| Crystal | Symmetry | System | Theory | Remark | Result | observed |
|---|---|---|---|---|---|---|
| Mg$_3$VO$_4$ | Pm$\bar{3}$m, no. 221 | pH: 7 | a Pourbaix diagram (r2SCAN+U, with tabulated energies of ions and oxides) | - | driving force to decompose in water at pH 7 and 0 V 0.40 eV per atom; share of its atoms other than O and H that dissolve or leave as gas at pH 7 and 0 V 75 %; volume of the solids with oxygen that it turns into at pH 7 and 0 V, over its own 0.3 | - |
| MgPd$_2$Zn | I4/mmm, no. 139 | - | r2SCAN meta-GGA | - | shear modulus 54 GPa; Young's modulus 143 GPa | - |
| MnTi7O16 | P2/m | - | r2SCAN meta-GGA | - | shear modulus 120 GPa; Young's modulus 307 GPa | - |
| scheelite-type yttrium arsenate | - | - | r2SCAN meta-GGA | - | hole mass in the heaviest direction 8.20 mₑ; holes' distance to the next band at their edge 0.00 eV; holes' least distance to the next band, among the states near their edge 0.00 eV; distance from the holes' edge to the other spin's 0.00 eV | - |
| CsY$_3$F$_{10}$ | Fm$\bar{3}$m, no. 225 | - | r2SCAN meta-GGA | - | formation energy -4.3 eV/atom | - |
| BiGaWO6 | P31c | - | r2SCAN meta-GGA | - | magnetic moment 0.0 μB/atom | - |
| MgCd11Zn11BeO24 | P1 | - | B3LYP | - | formation energy -1.5 eV/atom | - |
| SrLaCuTiO$_6$ | P2/c, no. 13 | (411) slab | r2SCAN meta-GGA | - | surface energy 1.3 J/m2 | - |
| Co$_5$O$_6$(OH)$_4$ | Pnma, no. 62 | - | r2SCAN+U | - | calculated least direct gap 0.80 eV | - |
| GdZr$_6$TaO$_{16}$ | P1, no. 1 | - | r2SCAN meta-GGA | - | density 6.69 g/cm³; energy above competing phases 41 meV/atom; cohesive energy 7.46 eV/atom | - |
| HgW$_2$S$_4$ | R32, no. 155 | - | r2SCAN+rVV10 | - | density 8.22 g/cm³; energy above competing phases 33 meV/atom; cohesive energy 5.02 eV/atom; states at Fermi level 0.08 per eV per atom | - |
| Sr$_3$LaO$_4$ | P4/mmm, no. 123 | (111) slab | r2SCAN+rVV10 | - | surface energy 0.9 J/m2 | - |
| RhIr | I4$_1$/amd, no. 141 | - | r2SCAN meta-GGA | - | volume 14 Å³/atom | - |
| NaSbO$_2$ (sodium antimonite) | C2/c, no. 15 | - | r2SCAN meta-GGA | - | formation energy -1.6 eV/atom | - |
| CsNi$_{12}$CuZn$_9$Sb$_2$ | P4/mmm, no. 123 | (001) slab, treated as non-magnetic | r2SCAN meta-GGA | - | surface energy 0.2 J/m2 | - |
| ErCo3B2 | P6/mmm, no. 191 | - | r2SCAN meta-GGA | 4f moments left out | largest atomic moment 0.59 μB; magnetisation 0.05 T; size of the spin polarisation at Fermi level 5 %; lead of parallel spins over the best other order -9 meV per magnetic atom | saturation moment per atom = 1.483 μB (magnetization at 4.2 K up to 7 T) |
| Ni$_7$Pd$_3$Au$_2$ | P$\bar{1}$, no. 2 | (001) slab | r2SCAN meta-GGA | on (001), next to Au and Ni | barrier to splitting gaseous O2 in r2SCAN 0.42 eV; barrier to splitting adsorbed O2 in r2SCAN 0.86 eV; transition-state energy for splitting O2 in r2SCAN 0.42 eV; energy of O2's fragments side by side in r2SCAN -0.60 eV | - |
| Mo$_2$O$_5$F$_2$ | P1, no. 1 | - | r2SCAN+U+rVV10 | - | volume 14 Å³/atom | - |
| rock-salt niobium carbide | - | - | r2SCAN meta-GGA | - | density 7.74 g/cm³; energy above competing phases 8 meV/atom; cohesive energy 7.65 eV/atom; states at Fermi level 0.35 per eV per atom | density = 7780 kg/m³ (298 K), cohesive energy = 8.31 eV per atom (NaCl type) |
| NaZrNTe | P4/nmm | - | HSEsol | - | calculated least direct gap 0.35 eV; calculated band gap with spin-orbit coupling 0.08 eV; density 4.64 g/cm³; energy above competing phases 107 meV/atom | - |
| CaNdAlO$_4$ | Pnma, no. 62 | - | r2SCAN meta-GGA | - | volume 15 Å³/atom | - |
| TcAl7In8Cu16S32 | P-4, no. 81 | - | r2SCANh | - | formation energy -0.8 eV/atom | - |
| Zr12Sn2RuO28(AsO4) | I-42m | - | r2SCAN meta-GGA | - | calculated band gap 1.2 eV | - |
| NH$_4$Cd$_2$F$_5$ | Pnma, no. 62 | - | r2SCAN meta-GGA | - | formation energy -1.7 eV/atom | - |
| Tl3Sc5O12 | P1 | (1-31) surface | r2SCAN meta-GGA | - | surface energy 0.9 J/m2 | - |
| Ca2MgCu2 | Immm | - | r2SCAN meta-GGA | - | magnetic moment 0.0 μB/atom | - |
| Ti$_4$Mo$_6$CuC$_8$As$_3$ | Aem2, no. 39 | - | r2SCAN meta-GGA | - | density 7.14 g/cm³; cohesive energy 6.15 eV/atom; states at Fermi level 0.259 per eV per atom | - |
| AgBi$_{16}$Zr$_{15}$O$_{56}$ | P1, no. 1 | - | HSE06 hybrid DFT | - | calculated band gap 1.3 eV | - |
| V$_4$Ni$_{12}$Cu$_3$Zn | P4mm, no. 99 | - | r2SCAN meta-GGA | - | formation energy -0.2 eV/atom | - |
| Nd3Ni6Si2 | Im-3m | - | r2SCAN meta-GGA | - | volume 16 Å³/atom | - |
| Tb$_2$Ni$_2$O$_7$ | Fd$\bar{3}$m, no. 227 | - | r2SCAN meta-GGA | - | density 7.62 g/cm³; energy above competing phases 40 meV/atom | - |
| Ga$_4$SbAs$_3$ | P$\bar{4}$3m, no. 215 | (100) slab | r2SCAN+rVV10 | - | surface energy 1.0 J/m2 | - |